{"compound": "wurtzite BeO(10-10) surface", "method": "r2SCAN", "VBM depth below vacuum [eV]": 7.35}
{"compound": "Cu2GaAlO4", "space_group": "C2/m", "system": "(111) surface", "method": "r2SCAN", "VBM depth below vacuum [eV]": 4.81}
{"compound": "K2Li2SrBi2", "space_group": "R-3m", "system": "(0001) surface", "method": "r2SCAN+rVV10", "VBM depth below vacuum [eV]": 1.65}
{"compound": "Al6TeO12(201) surface", "space_group": "C2/m", "method": "r2SCAN", "VBM depth below vacuum [eV]": 7.99}
{"compound": "Si4BC4P(11-20) surface", "space_group": "R3m", "method": "r2SCAN", "VBM depth below vacuum [eV]": 5.34}
{"compound": "KNbO2F2(010) surface", "space_group": "Pbcm", "method": "r2SCAN", "VBM depth below vacuum [eV]": 4.98}
{"compound": "double perovskite Nd2MgTiO6(111) surface", "method": "r2SCAN+rVV10", "remark": "4f levels left out", "VBM depth below vacuum [eV]": 6.39}
{"compound": "Rb4Pd2PoSe2S(201) surface", "space_group": "Pmma", "method": "r2SCAN+rVV10", "VBM depth below vacuum [eV]": 3.04}
{"compound": "AsSF(101) surface", "space_group": "P212121", "method": "r2SCAN+rVV10", "VBM depth below vacuum [eV]": 6.33}
{"compound": "CaO2", "space_group": "C2/c", "system": "(10-1) surface", "method": "r2SCAN", "VBM depth below vacuum [eV]": 5.26}
{"compound": "Sr3(BO3)P", "space_group": "P63/mmc", "system": "(11-20) surface", "method": "r2SCAN", "VBM depth below vacuum [eV]": 3.31}
{"compound": "CdSbO2Br(010) surface", "space_group": "Cmcm", "method": "r2SCAN", "VBM depth below vacuum [eV]": 6.37}
{"compound": "MgAlIrS4(011) surface", "space_group": "Imma", "method": "r2SCAN", "VBM depth below vacuum [eV]": 4.24}
{"compound": "Cs2(NO3)Br", "space_group": "Pnma", "system": "(011) surface", "method": "r2SCAN+rVV10", "VBM depth below vacuum [eV]": 5.73}
{"compound": "AuScO2", "space_group": "R-3m", "system": "(01-12) surface", "method": "r2SCAN", "VBM depth below vacuum [eV]": 5.07}
{"compound": "Ba2Zn2ClF7(100) surface", "space_group": "P21/m", "method": "r2SCAN", "VBM depth below vacuum [eV]": 6.87}
{"compound": "rhombohedral NdOF(0001) surface", "space_group": "R-3m", "method": "r2SCAN+rVV10", "remark": "4f levels left out", "VBM depth below vacuum [eV]": 6.35}
{"compound": "AgMg2AlSe4(102) surface", "space_group": "I-42m", "method": "r2SCAN+rVV10", "VBM depth below vacuum [eV]": 5.81}
{"compound": "WB2S4(0001) surface", "space_group": "R-3m", "method": "r2SCAN+rVV10", "VBM depth below vacuum [eV]": 5.40}
{"compound": "Rb2PrSbSe4", "space_group": "P21/m", "system": "(101) surface", "method": "r2SCAN+rVV10", "remark": "4f levels left out", "VBM depth below vacuum [eV]": 4.30}
{"compound": "CsTi2SbO6(0001) surface", "space_group": "P-3", "method": "r2SCAN", "VBM depth below vacuum [eV]": 2.70}
{"compound": "CeSbNTe2(0001) surface", "space_group": "R-3m", "method": "r2SCAN", "VBM depth below vacuum [eV]": 4.87}
{"compound": "ordered CdSb0.25P0.75(001) surface", "space_group": "P21", "method": "r2SCAN+rVV10", "VBM depth below vacuum [eV]": 4.64}
{"compound": "Ge3Ir2S3(02-21) surface", "space_group": "R-3", "method": "r2SCAN+rVV10", "VBM depth below vacuum [eV]": 4.94}
{"compound": "orthorhombic TlNO3(010) surface", "method": "r2SCAN", "VBM depth below vacuum [eV]": 6.06}
{"compound": "Hg2PoSe(001) surface", "space_group": "I-42d", "method": "r2SCAN+rVV10", "VBM depth below vacuum [eV]": 5.34}
{"compound": "Ca2Pb(100) surface", "space_group": "Pnma", "method": "r2SCAN", "VBM depth below vacuum [eV]": 2.70}
{"compound": "ZnFeOF3(10-1) surface", "space_group": "P21/m", "method": "r2SCAN+U", "VBM depth below vacuum [eV]": 7.03}
{"compound": "zinc-blende ZnS", "space_group": "F-43m", "system": "(110) surface", "method": "r2SCAN", "VBM depth below vacuum [eV]": 6.31, "measured": "ionisation energy = 7.5 eV ((110) face, photoemission)"}
{"compound": "Hf2N2Te(001) surface", "space_group": "Immm", "method": "r2SCAN", "VBM depth below vacuum [eV]": 5.66}
{"compound": "Cs2SeO3(0001) surface", "space_group": "P-3m1", "method": "r2SCAN", "VBM depth below vacuum [eV]": 3.92}
{"compound": "K2NaTeSe2Cl(010) surface", "space_group": "Amm2", "method": "r2SCAN+rVV10", "VBM depth below vacuum [eV]": 3.95}